## GaBNP (P6̄m2, No. 187)
r2SCAN+D3(BJ) results
calculated band gap: 0.55 eV

## Li₂HOI (Pnma, No. 62)
PBE+D3(BJ) results
mean electron effective mass: 0.39 electron masses

## MoAsF (R3m), +2.25% uniaxial strain along [1-100], other dimensions held
PBE+D3(BJ) results
remark: doubtful
hole mass (harmonic mean over directions): 1.702 m_e

## tetragonal AgInS₂, under biaxial strain of +2% in the (110) plane
GGA-PBEsol results
remark: doubtful: the gap is so narrow that the bands may be inverted
mean electron effective mass: 0.05 electron masses

## ordered In₀.₅Al₀.₅As (P3m1, No. 156), +3.6% strain applied along the [0001] axis
HSE06@PBE results
calculated band gap: 0.78 eV

## ordered Ge₀.₂₅Si₀.₇₅ (P2₁/m, No. 11)
r2SCAN meta-GGA results
remark: without LO-TO splitting
highest zone-center phonon frequency: 504 cm⁻¹
measured: Ge0.25Si0.75 (diamond-type random alloy, Fd-3m): highest zone-centre phonon = 502 cm⁻¹ (film, 300 K, Raman scattering)

## Ta₄RuS₈ (P3̄m1, No. 164), under biaxial strain of -1.5% in the (0001) plane
LDA (VWN) results
density of states within about 0.4 eV of the Fermi level: 0.524 states/eV per atom

## Sr₂TiTaO₆ (P4/mmm, No. 123), sheared by +0.75% between the [110] and [001] axes
GGA-PBE results
density of states within about 0.2 eV of the Fermi level: 0.221 states/eV per atom
energy relative to the unstrained cell: 0.185 meV/atom
shear stress: 0.614 GPa

## FeNi₃Si₂ (P3̄m1, No. 164)
LAK results
net magnetic moment: 0.42 μB per atom

## BaSrHf₂O₆ (Amm2, No. 38)
SevenNet-0+D3(BJ) (machine-learned potential) results
formation energy: -3.50 eV per atom

## CSi₁₁ (P3m1, No. 156)
GGA-PBEsol results
bulk modulus: 99 GPa

## CoAgAl₂ (P4/mmm, No. 123), ↑↓↑↓ spin stacking of (100) planes
GGA-PBEsol results
density of states within about 0.4 eV of the Fermi level: 0.456 states/eV per atom
largest spin moment on one atom: 0.193 μB
energy relative to the ferromagnetic start: 17.66 meV per Co atom

## SnSi4C5 (R3m), +1.5% biaxial strain in the (0001) plane
DFT-LDA results
mean electron effective mass: 0.35 electron masses

## LiCd₂Al₂ (P4/nmm, No. 129)
GGA-PBEsol results
remark: doubtful
density of states within about 0.2 eV of the Fermi level: 0.298 states/eV per atom

## fluorite ThO₂, under biaxial strain of -2% in the (001) plane
r2SCAN meta-GGA results
remark: doubtful
mean electron effective mass: 1.45 electron masses

## InNaS (P4/mmm)
r2SCAN meta-GGA results
density of states within about 0.2 eV of the Fermi level: 0.315 states/eV per atom
mean Fermi velocity: 6.223 10⁵ m/s

## rocksalt YBi (Fm3̄m, No. 225)
GGA-PBE results
density: 7.796 g/cm³
mean distance to the nearest neighbour: 3.166 Å
lattice constant a: 6.331 Å
mean distance from the Bi site to its 6 nearest neighbours: 3.166 Å
measured: a = 6.256 Å (NaCl type)

## SiS2-type BeBr₂, -3.6% strain applied along the [001] axis
PBE+D3(BJ) results
energy relative to the unstrained cell: 5.220 meV/atom
uniaxial stress, positive in tension: -1.670 GPa

## AgGaTe₂ (P4/mmm, No. 123), external pressure of 1 GPa
GGA-PBE results
volume: 24.9 Å³ per atom
measured: AgGaTe2 (I-42d) at ambient pressure: volume = 29.51 Å³/atom (diffraction)

## LuGaO₃ (P6₃/mmc, No. 194)
rSCAN results
volume: 12.0 Å³ per atom

## SmSbTe (P4/nmm, No. 129), under biaxial strain of +2% in the (110) plane
GGA-PBE results
calculated band gap: 0.00 eV

## Rb₂CdSe₂O₆ (R3̄m, No. 166)
GGA-PBEsol results
lowest optical phonon at the zone centre (negative if imaginary): 51.00 cm⁻¹
mean electronic relative permittivity: 3.292
long-wavelength refractive index (mean over directions): 1.815
birefringence (extraordinary less ordinary index): -0.193

## HAlO₂ (Pmn2₁, No. 31)
GGA-PBEsol results
volume: 7.0 Å³ per atom
measured: volume = 7.05 Å³/atom (diffraction)

## B2 CdAu (Pm-3m)
PET-MAD-S 1.6 (machine-learned potential) results
shear modulus (Hill average): 13.34 GPa
Young's modulus (Hill average): 38.31 GPa
elastic constant C11: 103.1 GPa
elastic constant C12: 98.96 GPa
elastic constant C44: 35.22 GPa
Poisson's ratio (Hill average): 0.436
measured: C11 = 90.3 GPa (bcc, ordered, single crystal), C12 = 82.9 GPa (bcc, single crystal, ordered), C44 = 43.9 GPa (bcc, ordered, single crystal)